{"compound": "Ag2ZnSiSe3S", "space_group": "P1", "method": "GGA-PBEsol", "remark": "doubtful", "hole mass (harmonic mean over directions) [m_e]": 0.883}
{"compound": "NbNi3", "space_group": "Fmmm", "method": "r²SCAN", "volume [Å³ per atom]": 12, "observed": "NbNi3 (Pmmn): volume = 12.32 Å³/atom (diffraction)"}